According to PBE, the Ni(Mo) defect in cubic Laves phase ZrMo2 (1 of 16 replaced) has a DOS within ~0.4 eV of EF of 0.762 states/eV per atom. At the PBE level, Ga2Al2Sb3As [Fmm2] shows a ΔH_mix relative to GaAlSb2 (P-4m2) and GaAlAs2 (P-4m2) of 14.22 meV per atom. At the PBE level, Ta4Mo2SiCN4 [Imm2] shows a volumetric mass density of 11.21 g/cm³, an average nearest-neighbour interatomic distance of 2.089 Å, a cell length a of 5.890 Å, a b lattice parameter of 9.367 Å, a length of lattice vector c of 5.433 Å and a mean separation ⟨d⟩ between carbon and its 5 closest neighbors of 2.253 Å. According to vdW-DF-cx, a neutral Ni-on-Sb antisite (4-fold site) in SrTiNi2Sb2 [R3m] (24-atom cell) has a DOS within ~0.4 eV of EF of 0.415 states/eV per atom. At the PBEsol level, ThPdSn [F-43m] shows a volume per atom of 25 Å3/atom. At the PBEsol level, a neutral S-on-Te antisite in SnGeSTe [R3m] (28-atom cell) shows a mean outward displacement of first-shell atoms from the defect site of -0.185 Å and a maximum host-atom displacement of 0.199 Å. At the PBEsol level, the (010) surface of GaNbO4 [Cmmm] (10.0 Å film) shows a surface energy σ of 0.4 J/m². At the PET-MAD-S 1.6 (machine-learned potential) level, HgZnSeTe [R3m] shows an enthalpy of formation of -0.5 eV per atom. According to LDA, the Si(Al) defect (site 2 of 2) in InGaAl2O6 [Cm] (1 of 6 replaced) has a theoretical widest DOS gap near the Fermi level EF of 2.520 eV and a theoretical highest occupied to lowest unoccupied eigenvalue gap of 0.000 eV. According to revPBE, a neutral Ta vacancy in D022 TaAl3 [I4/mmm] (36-atom cell, Ta-rich) (remark: doubtful: it includes the strain energy of another functional's geometry) has an E_form of 1.7 eV. At the PBEsol level, Cd2ZnS2Se(010) [Imm2] (thickness t = 12.2 Å) shows an IP of 5.7 eV. As measured, WSi2 (I4/mmm) has a work function of 4.62 eV. According to PBE, tetragonal WSi2(001) (thickness t = 3.9 Å) has an electron work function of 4.5 eV. At the PBE level, WGeSi(110) [I4mm] (thickness t = 6.9 Å) shows a DOS within ~0.2 eV of EF of 0.667 states/eV per atom. At the PBE level, a sheet of SrSnO2 shows a cell length a of 4.305 Å, an average nearest-neighbour interatomic distance of 2.347 Å, a separation of the outermost nuclei along the surface normal of 1.891 Å and a mean separation ⟨d⟩ between strontium and its 4 closest neighbors of 2.343 Å. Experiment gives CrSb (P63/mmc) a volume of 19.88 Å³/atom (diffraction). According to PBEsol, NiAs-type CrSb has a volume per atom of 19 Å3/atom. According to optB88-vdW, InN [F-43m] has a VRH shear modulus G of 46.14 GPa, a polycrystalline Young's modulus (Hill) of 121.5 GPa, an elastic constant C11 of 143.4 GPa, an elastic constant C12 of 93.49 GPa, an elastic constant C44 of 69.57 GPa and a Poisson's ratio νH in the Hill approximation of 0.316. Experiment gives BN (cubic, F-43m) an electron affinity of -0.3 eV. At the r2SCAN level, a two-dimensional crystal of BN [P-6m2] (1 layer thick) shows an electron affinity of 0.8 eV. At the GFN1-xTB (tight binding) level, HfPbSi4N8 [P1] shows an effective mass of electrons of 1.16 m0. At the PET-OMAD-S (machine-learned potential) level, ordered GaTe0.5Se0.5 [Cm] (remark: doubtful: it includes the strain energy of another functional's geometry) shows an enthalpy of formation of -0.4 eV per atom. At the PBEsol level, InAlPAs [Pm] shows a cell length a of 7.075 Å, a b lattice parameter of 4.082 Å, a length of lattice vector c of 7.076 Å, a volumetric mass density of 4.268 g/cm³, an average nearest-neighbour interatomic distance of 2.441 Å and a mean separation ⟨d⟩ between arsenic and its 4 closest neighbors of 2.529 Å. According to r2SCAN+rVV10, the Sb(Zn) defect (site 2 of 2) in CdHgZn2S4 [P3m1] (1 of 8 replaced) (remark: doubtful: it includes the strain energy of another functional's geometry) has a substitution energy of 3.6 eV. At the PBEsol level, MgBe5B4O12 [P2/m] shows an enthalpy of formation of -2.4 eV per atom. According to PBE, TiPdSi2(010) [P21/m] (thickness t = 5.3 Å) has a surface energy σ of 1.4 J/m². According to PBE+D3(BJ), the Ba(Cs) defect in ordered Cs0.25K0.75Cl [C2/m] (1 of 4 replaced) (remark: doubtful: it includes the strain energy of another functional's geometry) has a substitution energy of 0.9 eV. At the PBEsol level, MoGeSi(110) [I4mm] (thickness t = 6.9 Å) shows a surface energy σ of 2.2 J/m². In experiments on Mg0.25Zn0.75O (alloy, wurtzite, P63mc), the band gap is 3.8 eV (film, 300 K, optical absorption). At the r2SCAN level, ordered Mg0.25Zn0.75O(010) [Cm] (thickness t = 4.9 Å) shows a theoretical VBM–CBM gap of 2.3 eV. According to PW91, the neutral V(Mg) defect (site 2 of 2) in Mg2CdZnO4 [P3m1] (supercell of 32 atoms) has a M_tot per cell of 1.999 Bohr magnetons and a largest single-site spin moment (m_max) of 0.368 Bohr magnetons. According to PBEsol, a neutral Ca vacancy in Ca6SnGeO2 [Fm-3m] (30-atom cell, from the pure elements) has an E_form of 2.3 eV. At the PBEsol level, the neutral As(Zn) defect in β-BaZn2As2 (supercell of 25 atoms) shows a mean outward displacement of first-shell atoms from the defect site of 0.067 Å and a maximum host-atom displacement of 0.079 Å. According to PBEsol, the (0001) surface of WMo2 [P-3m1] (8.2 Å film) has a surface energy σ of 3.5 J/m². According to PBEsol, the (110) surface of TiRhCoAl [P4mm] (8.5 Å film) (remark: doubtful) has a DOS within ~0.2 eV of EF of 0.358 states/eV per atom. At the PBE level, HfTa3Se7O [Pmm2] (remark: doubtful: it includes the strain energy of another functional's geometry) shows a ΔH_mix relative to HfTa3O8 (Pmmm) and HfTa3Se8 (Pmmm) of 57.67 meV per atom.